Simulation summary

compound  symmetry  observed  theory  result
PtIn6Ge2O9  Fm-3m  -  r2SCAN+rVV10  enthalpy of formation -1.67 eV per atom
SbAsSe3  Pnma  -  HSE06+D3  atomic volume 24.1 Å3/atom
ordered Cd0.5Zn0.5Se  P-4m2  Cd0.5Zn0.5Se (alloy, F-43m): band gap 2.1 eV (experimental value quoted from Adachi's 2009 compilation)  HSE  calculated bandgap energy 1.84 eV
Ba2Sn  Pnma  -  r2SCAN+rVV10  atomic volume 43.2 Å3/atom